Computed values

Crystal, Space group, Case, experiment, Theory, Calculated Eg^dir [eV]
Y₂Bi₂Se₃Te₃, Cm, -, -, PBE0@PBE, 1.934
(112̄0) ordered CdS₀.₅Se₀.₅ surface, R3m, film 4.2 angstroms in thickness, -, PBE, 1.995
(101̄0) 2H-gallium arsenide surface, -, film 6.9 angstroms in thickness, "bulk GaAs (cubic, F-43m): band gap = 1.4 eV (298 K)", PBE, 1.150
WSSe, R3m, "two-dimensional crystal, 1 layer thick", "WSSe (alloy, P63/mmc): optical gap = 1.77 eV (1 layer, micro-photoluminescence peak)", LDA, 1.853
cubic KBH4, F-43m, "(110) surface, 9.5 Å film", -, HSE06+D3(BJ), 6.430
ordered In₀.₅Ga₀.₅S, R3m, "two-dimensional crystal, 4-layer slab", -, PBE+D3(BJ), 0.927
(100) ordered In₀.₈Ga₀.₂P surface, Imm2, film 6.1 angstroms in thickness, "bulk In0.8Ga0.2P (alloy, F-43m): band gap = 1.54 eV (single crystal, 300 K, direct, absorption)", HSE06@PBE, 1.336
(010) In₄AlP₃Sb₂ surface, R3m, film 8.6 angstroms in thickness, -, r²SCAN+D4, 1.389
lead selenide, Cmcm, "two-dimensional crystal, 2-layer slab", "bulk PbSe (rocksalt, Fm-3m): smallest direct gap = 0.29 eV (300 K, direct)", LDA, 1.014
(112̄0) 2H-aluminum phosphide surface, -, film 7.7 angstroms in thickness, bulk AlP (F-43m): smallest direct gap = 3.62 eV (experimental value from Madelung's handbook), HSE06@PBE, 2.625
(010) ordered Hf₀.₅Zr₀.₅O₂ surface, Pc, film 5.0 angstroms in thickness, -, HSE06@PBE, 5.315
BiSbSeTe₂, R3m, "two-dimensional crystal, 2-layer slab", -, HSE06, 0.751
indium(I) iodide, Cmcm, "two-dimensional crystal, 1 layer thick", -, HSE06@PBE, 2.876
(010) Cd₅HgSe₃Te₃ surface, Cm, film 6.7 angstroms in thickness, -, PBE, 1.306
In2BAs3, P3m1, "(11-20) surface, 4.1 Å film", -, PBE+D3(BJ), 1.476
Pb₇S₆Se, C2/m, -, -, HSE06@PBE, 0.782